monoclinic Ga₃In₃SbAs₅ (Cm); DFT (LDA); ΔE_mix vs. R3m InGaSb₂ and R3m InGaAs₂: -4.935 meV atom⁻¹
C16 NiZr₂ (I4/mcm), (101) surface, 4.1 Å thick film; PET-OMAD-S (machine-learned potential); γ_surf: 1.78 J m-2
rhombohedral ordered Zr₀.₅Ti₀.₅N (R3̄m), (101̄0) surface, 5.4 Å thick film; DFT-PBE; D(E) averaged from about 0.2 eV below to about 0.2 eV above EF: 0.555 states/eV per atom
monoclinic MoSeTe (Cm); PET-OMAD-S+D3(BJ) (machine-learned potential); E_f: -0.46 eV/atom
orthorhombic ordered K₀.₆Na₀.₄Cl (Immm), (100) surface, 4.2 Å thick film; DFT-PBEsol; γ_surf: 0.20 J m-2
orthorhombic BaI₂; rSCAN; calculated band-gap energy: 3.90 eV
cubic NiSi₂ (Fm3̄m), (110) surface, 11.5 Å thick film; DFT-PBEsol; WF: 4.68 eV; vs expt.: NiSi2 (Fm-3m): work function = 5.03 eV
A15 AuTa₃; SevenNet-0 (machine-learned potential); E_f: -0.07 eV/atom
B20 MnSi, (001) surface, 9.0 Å thick film; DFT-PBE; avg. NN distance rNN: 2.333 Å; slab thickness between the outermost nuclei: 7.633 Å; shortest interatomic distance: 2.293 Å
cubic ordered Sn₀.₁₂₅Si₀.₃₇₅Ge₀.₅ (P4̄3m), point defect Vac_Sn⁰, 32-atom supercell; DFT (r2SCAN); mean radial displacement of the defect's first coordination shell (positive outward): -0.261 Å; largest atomic shift in the host crystal: 0.261 Å
tetragonal PtS (P4₂/mmc), -0.75% biaxial strain in the (001) plane; GFN1-xTB (tight binding); calculated occupied-unoccupied gap: 0.000 eV
ScGa2AlN4 (P3m1), neutral Ga vacancy (site 1 of 2), 32-atom cell; DFT-PBE; mean radial displacement of the defect's first coordination shell (positive outward): 0.229 Å; largest atomic shift in the host crystal: 0.256 Å
Sc2VN3 (P-3m1); DFT (LDA) (remark: without LO-TO splitting); highest phonon wavenumber at q = 0 (without LO–TO splitting): 650 cm^-1
tetragonal Au₄Ti (I4/m), (110) surface, 4.6 Å thick film; DFT-PBEsol; WF: 4.81 eV
nantokite (CuCl), (110) surface, 13.4 Å thick film; HSEsol (remark: doubtful: the cells may differ in a second way, such as a distortion that only some of them made, so their differences needn't come from the stated change); ionization potential: 6.31 eV
GaSe, sheet; DFT-PBEsol; ionization potential: 5.87 eV
body-centered tetragonal ZnO, (110) surface, 13.7 Å thick film; r²SCAN+D3(BJ); EA: 4.64 eV; vs expt.: ZnO (P63mc): electron affinity = 4.2 eV
geikielite (TiMgO₃), (0001) surface, 4.7 Å thick film; HSEsol; ionization potential: 5.00 eV
orthorhombic ordered W₀.₅Mo₀.₅S₂ (Pmma), nanosheet, 1-layer; PBE0@PBE; calculated band-gap energy: 3.00 eV; vs expt.: W0.5Mo0.5S2 (alloy, P63/mmc): band gap = 2.2 eV (1 layer, 300 K, scanning tunnelling spectroscopy)
tetragonal Fe (I4/mmm), point defect Vac_Fe⁰, pure-element reservoirs, 32-atom supercell; DFT-PBE; E_f: 2.09 eV; vs expt.: Fe (α, Im-3m): vacancy formation energy = 1.6 eV (paramagnetic)
monoclinic ordered Hf₁.₅Ti₀.₅N (Cc), point defect Sn_Ti, 1 in every 6 substituted; DFT (r2SCAN) (remark: doubtful: it includes the strain energy of another functional's geometry); ΔE_sub: 3.19 eV
InTi₂N MAX phase, point defect Pb_In, 1 in every 8 substituted; DFT (LDA) (remark: doubtful: it includes the strain energy of another functional's geometry); ΔE_sub: 0.62 eV
NaCl-type SnSe, (001) surface, 11.9 Å thick film; hybrid DFT (HSE06); calculated lowest direct band-gap energy E_dir: 0.607 eV; vs expt.: bulk SnSe (Pnma): smallest direct gap = 1.3 eV (bulk)
rhombohedral AlCo (R3̄m), (101̄0) surface, 3.9 Å thick film; DFT-PBEsol; D(E) averaged from about 0.2 eV below to about 0.2 eV above EF: 1.044 states/eV per atom; spin polarization near the Fermi level: -48.30 %; maximum atom-resolved spin moment: 1.329 μB